Simulation summary

Mn2PCl (space group P4mm) / vdW-DF-cx (remark: doubtful) / electronic DOS in a window of about ±0.4 eV centered on the Fermi energy 0.404 states/eV per atom
Hf3Si3N8 (space group P-6) / PBE / calculated bandgap 2.33 eV
Pt2SnTaSe8 (space group P2/m) / r²SCAN+rVV10 (remark: doubtful: it includes the strain energy of another functional's geometry) / ΔHf -0.49 eV atom⁻¹
PtSSe (space group P63mc), at 1 GPa / r²SCAN+D3(BJ) / electronic DOS in a window of about ±0.2 eV centered on the Fermi energy 0.566 states/eV per atom
ZrMnO3 (space group R-3) / SCAN / net magnetization 0.00 μB per atom
ReTiS4 (space group P-6m2) / LDA / average volume per atom 17.1 A^3/atom
Mg10GeBi (space group C2) / SevenNet-0 (machine-learned potential) / wavenumber of the lowest-lying optical phonon at the Brillouin zone centre (negative if imaginary) 40.35 cm⁻¹
GeVCSn (space group Pmm2) / PBE / electronic DOS in a window of about ±0.2 eV centered on the Fermi energy 0.661 states/eV per atom / mean magnitude of the group velocity on the Fermi surface 3.536 10⁵ m/s
Al2GaInSe6 (space group R3), +1% uniaxial strain along [11-20] / WC (remark: doubtful: the gap is so narrow that the bands may be crossed or inverted) / calculated direct band gap 0.178 eV
Ga2Y (space group P6/mmm) / PBEsol / average volume per atom 20.2 A^3/atom; vs lab value: volume = 21.05 Å³/atom (diffraction)
ZnCd5Te6 (space group R3) / PBEsol / mass density 5.825 g cm⁻³ / ⟨dNN⟩ 2.735 Å / lattice constant a 7.850 Å / c 22.32 Å / mean Te-site bond distance (CN = 4) 2.782 Å
MoWS3Se (space group P3m1), +2% biaxial strain in the (0001) plane / rev-vdW-DF2 / direction-averaged hole mass mh (harmonic mean) 0.698 m0 / strain-induced change in total energy 11.47 meV/atom / mean biaxial stress (tension positive) 4.956 GPa
TiMoWSi3 (space group Amm2) / MACE-MPA-0 (machine-learned potential) / ΔHf -0.34 eV atom⁻¹
Mg5ZnO6 (space group C2/m), -3% biaxial strain in the (001) plane / PBE0 / calculated bandgap 6.22 eV
AlGa2PAs2 (space group Cm) / PBE (remark: doubtful: it includes the strain energy of another functional's geometry) / ΔHf -0.40 eV atom⁻¹
ordered Ta0.4Nb0.6N (space group P-6m2), +2.4% biaxial strain in the (0001) plane, other dimensions held / PBE (remark: doubtful) / electronic DOS in a window of about ±0.2 eV centered on the Fermi energy 0.090 states/eV per atom
PbAsO3 (space group Fm-3m) / HSE06 / calculated direct band gap 2.102 eV
Mg2Y (space group P6/mmm) / PBEsol / DOS at EF 0.704 states/eV per atom / mean magnitude of the group velocity on the Fermi surface 4.553 10⁵ m/s
LiNa2As3S6 (space group P2/m) / PET-MAD-S 1.6 (machine-learned potential) / B0 63 GPa
ordered SnSe0.5Te0.5 (space group P4/mmm), +1.5% biaxial strain in the (100) plane / MACE-MPA-0 (machine-learned potential) / strain-induced change in total energy 2.962 meV/atom / mean biaxial stress (tension positive) 1.032 GPa
Li2CuClBr2 (space group P3m1) / PBE (remark: doubtful) / direction-averaged hole mass mh (harmonic mean) 2.152 m0
WCu2S2Se2, 2D slab, +1.6% biaxial strain in its plane / PW91 (remark: doubtful) / valence band maximum below the vacuum level 5.54 eV
MoTaV2P4 (space group P-6m2), -2% biaxial strain in the (0001) plane / PBE / lattice constant a 3.152 Å / c 25.98 Å / mass density 7.468 g cm⁻³ / ⟨dNN⟩ 2.413 Å / minimum distance from Mo to its nearest neighbors 2.451 Å / longest Mo–neighbour distance in the first coordination sphere 2.453 Å
HgSO4 (space group F-43m), at 4 GPa / PBE+SOC / direction-averaged hole mass mh (harmonic mean) 6.329 m0